When K3VO4 (space group P2_1/m) is calculated with DFT-r2SCAN, the volume is 18 Å³/atom. Experiment gives K3VO4 (I-42m) a volume of 17.82 Å³/atom (diffraction).
When RbSr2Ta3O10 (space group P4/mmm) is calculated with DFT-r2SCAN, the net magnetic moment is 0.0 μB/atom.
When GdU2O6F (space group Aem2) is calculated with the learned potential PET-OMATPES, at its own relaxed structure and not DFT's, the volume in a learned potential, at its own relaxed structure is 12.30 Å³ per atom, the formation energy in a learned potential, at its own relaxed structures is -3.697 eV per atom and the energy above rivals in a learned potential, at its own relaxed structures is 55 meV per atom.
When Li3SCl (space group Pmc21) is calculated with DFT-r2SCAN, the volume is 17 Å³/atom.
When CaTiS2 (space group R-3m) is calculated with DFT-PBEsol, the volume is 18 Å³/atom.
We ran r2SCAN+rVV10 on RbZnSb (space group C2/m) and found that its net magnetic moment is 0.0 μB/atom.
When Cu2Mn2GeS5 (space group C2) is calculated with DFT-r2SCAN, the density is 4.03 g/cm³ and the cohesive energy is 3.97 eV/atom.
When KMnO4 (space group I4_1/a) is calculated with DFT-PBE, the formation energy is -1.6 eV/atom. Experimentally, KMnO4 (Pnma) has a formation enthalpy of -837.2 kJ/mol (298.15 K).
When TiTaH (space group P4/nmm) is calculated with DFT-r2SCAN, the volume is 12 Å³/atom.
We ran DFT-r2SCAN on NdRhSi (space group I4_1md) and found that its volume is 21 Å³/atom.
When H3IO2 (space group P1) is calculated with PBE+D3, the net magnetic moment is 0.0 μB/atom.
When SrMn2Si2 (space group I4/mmm) is calculated with DFT-r2SCAN, the formation energy is -0.5 eV/atom.